diamond cubic Si (Fd-3m) by rev-vdW-DF2 => polycrystalline shear modulus in the Voigt-Reuss-Hill approximation 65.13 GPa, E_Hill 157.0 GPa, stiffness matrix element C11 155.5 GPa, stiffness matrix element C12 55.58 GPa, stiffness matrix element C44 77.78 GPa; vs measured: shear modulus 65 GPa (single crystal, approximate), Young's modulus 165 GPa (single crystal, whisker), C11 166 GPa (diamond, ultrasonic wave propagation), C12 63.9 GPa (diamond cubic, single crystal, 300 K, picosecond acoustics phonon imaging), C44 79.5 GPa (diamond cubic, single crystal, 300 K, picosecond acoustics phonon imaging)